Calculated properties

Experiment gives Ba2BiTaO6 (R-3) a band gap of 3.2 eV (film, 40 nm, optical absorption). With LDA, we obtain for Ba2BiTaO6 [R-3] a calculated smallest direct gap of 2.515 eV. With PBEsol+SOC, we obtain for Ca₂GeTe₂F₂ [P-4m2, tetragonal] (remark: doubtful: the cell is unstable against strain in DFT) a c11 of 85.19 GPa, a c12 of 26.18 GPa, a c13 of 36.69 GPa, a c33 of 86.44 GPa and a c44 of -38.28 GPa. With vdW-DF-cx, we obtain for Mo₅Y [P4/mmm, tetragonal] (on the lattice of ScMo5) a density of states within about 0.2 eV of the Fermi energy of 0.744 states/eV per atom. With PBEsol, we obtain for Cd₄PbSeTe₄ [R3m, rhombohedral] a mean atomic volume of 34.9 Å3/atom. With PBEsol, we obtain for ZnMnCl₂ [C2/m, monoclinic] a ΔHf of -0.49 eV atom⁻¹. Calculations on NiRu₂Mo [P-6m2, hexagonal] with HSE06 yield a lowest zone-center optical phonon frequency (negative if imaginary) of 110.0 1/cm. With r2SCAN, we obtain for ZrScV10 [C2/m] a ΔHf of 0.18 eV atom⁻¹. With optPBE-vdW, we obtain for Hf4VRu [P4/mmm] (remark: not the ground state) a magnetic moment of 0.44 μB/atom. Calculations on Al₃Cu₄Ti [I4/mmm, tetragonal] with MACE-MPA-0 (machine-learned potential) yield a c44 of 78.37 GPa, a VRH Poisson's ratio of 0.322, a polycrystalline longitudinal elastic wave velocity vl of 5.834 km/s, a polycrystalline transverse sound velocity of 2.989 km/s and an elastic Debye temperature θD of 417.6 K. With LAK, we obtain for ordered In₀.₅Al₀.₅ [Cmcm, orthorhombic] a mean carrier speed at the Fermi energy of 12.60 10⁵ m/s. With r2SCAN, we obtain for PbSi3O8 [P2/m] a mean atomic volume of 9.2 Å3/atom. With revTPSS, we obtain for ZnAgHf [P4/nmm, tetragonal] a mean atomic volume of 17.2 Å3/atom.